r2SCAN meta-GGA predicts that LuNO2Si (space group Imma, #74) has a hole conductivity effective mass (directional harmonic mean) of 0.597 m_0 and a median energy of optical transitions of 9.670 eV.

r2SCAN+rVV10 gives wolframite-type MgWO4 (space group P2/c) (+0.5% biaxial strain in the (001) plane) an electron band mass of 2.20 m_0.

rVV10 gives C5H5NS3 (space group P-1, #2) a hole conductivity effective mass (directional harmonic mean) of 3.380 m_0.

BEEF-vdW gives In3Se4 (space group R-3m) (at 1 GPa) a D(E) averaged from about 0.2 eV below to about 0.2 eV above EF of 0.180 states/eV per atom.

GAM gives Al3CdIn4La4Mg4 (space group P-43m, #215) a D(E) averaged from about 0.4 eV below to about 0.4 eV above EF of 0.582 states/eV per atom.

r2SCAN meta-GGA gives Au7W (space group Fm-3m, #225) a cell volume per atom of 17.3 Å^3/atom.

r2SCAN meta-GGA predicts that PuNi5 (space group P6/mmm) (remark: doubtful) has a cell volume per atom of 13.3 Å^3/atom. When it is measured, the volume is 13.62 Å³/atom (diffraction).

r2SCAN meta-GGA predicts that Ge3Y5 (space group P63/mcm, #193) (at p = 6 GPa) has a ΔV/V0 of -6.821 %.

DFT (PBEsol) gives Pt2Si3 (space group P63/mmc, #194) (at p = 8 GPa) a cell volume per atom of 15.2 Å^3/atom.

HISS predicts that Co2GaIr2Mn2Si (space group P-4m2, #115) (+0.75% (001) biaxial strain) has a theoretical bandgap energy of 0.00 eV.

r2SCAN meta-GGA predicts that Ag3Au4CdIn (space group P-1, #2) (P-1 ordering, 67% unlike pairs) has a formation energy from the elements of -0.14 eV atom⁻¹.

DFT-LDA gives cinnabar (mercury sulfide) (at p = 1 GPa) a cell volume per atom of 20.0 Å^3/atom. As measured, HgS (P3221) at ambient pressure has a volume of 23.55 Å³/atom (diffraction).

rMS-RPBEl gives CrH3 (chromium trihydride) (space group Pm-3m, #221) a cell volume per atom of 5.3 Å^3/atom.

HSE06 hybrid DFT predicts that CoSi2TaZr (space group I-4m2, #119) has a total magnetic moment per atom of 0.45 μ_B/atom.

CHGNet 0.3.0 (machine-learned potential) predicts that BaO8TiV2 (space group P-3m1, #164) has a G_Hill of 15.47 GPa, an isotropic Young's modulus in the Voigt–Reuss–Hill (VRH) scheme of 42.25 GPa, an elastic stiffness coefficient c11 of 99.11 GPa, an elastic stiffness coefficient c12 of 59.08 GPa, an elastic stiffness coefficient c13 of 29.67 GPa and an elastic stiffness coefficient c33 of 63.04 GPa.

HSE06 hybrid DFT gives Al6MnSr (space group P4/mmm, #123) a D(E) averaged from about 0.2 eV below to about 0.2 eV above EF of 0.320 states/eV per atom, a DOS spin polarization near EF of -24.25 % and a maximum spin magnetic moment on a single atom of 3.826 μ_B.

SCAN+rVV10 gives Ni2W (space group C2/m, #12) (remark: doubtful: it includes the strain energy of another functional's geometry) a formation energy from the elements of 0.06 eV atom⁻¹.

r2SCAN meta-GGA gives Pb3Zn4Te7 (space group Cm) a theoretical bandgap energy of 0.98 eV.

DFT-LDA gives IrLi2Mg (space group I4/mmm, #139) (remark: without LO-TO splitting) a highest optical phonon frequency at Γ of 469 cm^-1.

MS-B86bl predicts that Ag3AsS4 (silver thioarsenate) (space group Pmn21, #31) (shear strain of +2.25% between the [100] and [010] directions) has an electron band mass of 0.16 m_0.

HSE06 hybrid DFT gives Hf2NiSi4Ta (space group Pmm2, #25) (remark: doubtful: it includes the strain energy of another functional's geometry) a formation energy from the elements of -0.38 eV atom⁻¹.

PET-MAD-S 1.6 (machine-learned potential) predicts that Ga4N2PSb (space group Amm2, #38) has a softest optical mode frequency at q = 0 (negative if unstable) of 65.52 cm^-1.

HSE06+BSE gives tetragonal strontium tungstate (uniaxial ε_[110] = +3%, ε⊥ = 0) a ground-state direct-exciton binding energy of 1.888 eV, an energy of the first bright exciton of 4.540 eV and a BSE refractive index at 589 nm of 1.924. When unstrained SrWO4 (scheelite, I41/a) is measured, the refractive index is 1.9267 (single crystal, at 435.8 nm, in the basal plane, minimum deviation prism).

r2SCAN+D3(BJ) predicts that C16H14IN3S2 (space group P1, #1) (at p = 3 GPa) has a lattice constant a of 3.720 Å, a lattice constant b of 7.486 Å, a c-axis length of 12.54 Å, a density of 2.122 g cm⁻³, a mean NN distance of 1.215 Å and a shortest H–neighbor distance in the first coordination shell of 1.073 Å.

SevenNet-l3i5 (machine-learned potential) gives CdCu2SiTe4 (space group Ama2, #40) a formation energy from the elements of -0.17 eV atom⁻¹.

r2SCAN meta-GGA predicts that CsI10P2Rb3 (space group Pmm2, #25) has a cell volume per atom of 46.3 Å^3/atom.

DFT (PBEsol) gives Ga3Li (space group Cmmm, #65) (constrained to the ZnGa3 lattice) a D(E) averaged from about 0.2 eV below to about 0.2 eV above EF of 0.334 states/eV per atom and an average electron speed at the Fermi level of 11.71 10⁵ m/s.

r2SCAN meta-GGA gives BiO5Sr2Tl (space group Immm, #71) a hole conductivity effective mass (directional harmonic mean) of 1.112 m_0.

DFT (PBEsol) gives Mo2N4VZr (space group P3m1, #156) a cell volume per atom of 9.9 Å^3/atom.

EAM (force field) gives Co4Ni3Cu (space group P2/m) (-1% uniaxial strain along [010]) a strain-induced change in total energy of 0.716 meV atom⁻¹ and a uniaxial tensile stress (negative in compression) of -2.112 GPa.

DFT (PBEsol) gives H6Na3Re (space group Fm-3m, #225) a cell volume per atom of 11.6 Å^3/atom.

r2SCAN meta-GGA gives LaPt2Ni (space group P4/mmm) a compression modulus of 142 GPa.